[rVV10] KGaSSe (space group C2/m, #12): volume = 27 Å³/atom
[optB88-vdW] CsRb2Ir3Se6 (space group Cm, #8) (remark: doubtful: it includes the strain energy of another functional's geometry): energy of formation = -0.6 eV/atom
[N12] ordered Cs0.75Rb0.25CN (space group Fmm2, #42) (remark: doubtful): hole mass (harmonic mean over directions) = 3.006 m_e
[HSE] In2SSe2 (space group Cm, #8): highest zone-centre vibration of the computed cell = 351.6 cm⁻¹
[HSE] B2AsP (space group Cm): energy of formation = -0.3 eV/atom
[PET-OMat-S (machine-learned potential)] PbCdSn2Se4 (space group C2/m, #12), +3% biaxial strain in the (010) plane (remark: without LO-TO splitting): top optical phonon = 137 cm-1
[PET-OMat-S (machine-learned potential)] ScAu4In (space group Cmmm, #65): energy of formation = -0.5 eV/atom
[HSE] ordered CdSn0.5Ge0.5P2 (space group I-4, #82), +2.4% biaxial strain in the (100) plane: volume = 25 Å³/atom
[r²SCAN] InAl5P4As2 (space group P3m1, #156): energy of formation = -0.6 eV/atom
[GGA-PBEsol] TiRu2Al3 (space group P4/mmm, #123), on the lattice of TiCo2Al3: resistivity times mean free path, ρλ (along c) = 11.42 10⁻¹⁶ Ω m²
[DFT-LDA] V4Mo (space group R-3m, #166), at 12 GPa: volume = 12 Å³/atom
[GGA-PBEsol] NbZrW (space group Imma, #74): density of states within about 0.2 eV of the Fermi level = 0.777 states/eV per atom, shear modulus (Hill average) = 55.84 GPa, Young's modulus (Hill average) = 151.4 GPa, Drude plasma energy (mean over directions) = 3.854 eV, resistivity times mean free path, ρλ (mean over directions) = 13.73 10⁻¹⁶ Ω m², Poisson's ratio (Hill average) = 0.355
[SevenNet-0 (machine-learned potential)] PdIn (space group P63/mmc) (remark: without LO-TO splitting): top optical phonon = 190 cm-1
[r²SCAN] AgCu (space group P4/nmm, #129) (remark: without LO-TO splitting): top optical phonon = 214 cm-1
[r²SCAN] InAl4As4Sb (space group R3m): hole mass (harmonic mean over directions) = 0.265 m_e
[GGA-PBEsol] HfTiZn2 (space group P4mm): lowest optical phonon at the zone centre (negative if imaginary) = 103.3 cm⁻¹
[r²SCAN] LiHfNO (space group P-6m2, #187): lattice thermal conductivity along the c axis at 300 K = 59.46 W/(m K)
[r²SCAN] NaScRuH6 (space group F-43m, #216), on the lattice of NaYRuH6: lowest optical phonon at the zone centre (negative if imaginary) = 85.63 cm⁻¹, mean electronic relative permittivity = 5.776, long-wavelength refractive index (mean over directions) = 2.403, birefringence (extraordinary less ordinary index) = 0.000
[GGA-PBEsol] PtMn (space group Pm-3m, #221) (remark: not the ground state): volume = 15 Å³/atom; vs experimental value: PtMn (P4/mmm): volume 13.79 Å³/atom (diffraction)
[HSE] VRuO4 (space group Cmmm), on the lattice of TaRuO4: lowest optical phonon at the zone centre (negative if imaginary) = -272.5 cm⁻¹
[vdW-DF-cx] In3N2P (space group P31m, #157) (remark: doubtful: it includes the strain energy of another functional's geometry): energy of formation = 0.0 eV/atom
[r²SCAN] Ag2ZnSiS4 (space group Pc), +3% biaxial strain in the (010) plane, other dimensions held: lowest optical phonon at the zone centre (negative if imaginary) = 25.45 cm⁻¹, mean electronic relative permittivity = 5.680, long-wavelength refractive index (mean over directions) = 2.383
[rMS-RPBEl] Cs2SeF2Br3Cl (space group Fmm2, #42): energy of formation = -1.4 eV/atom
[CAM-B3LYP] Bi2Te3 (space group P21/m, #11): theoretical smallest direct gap = 3.499 eV; vs experimental value: Bi2Te3 (R-3m): smallest direct gap 0.18 eV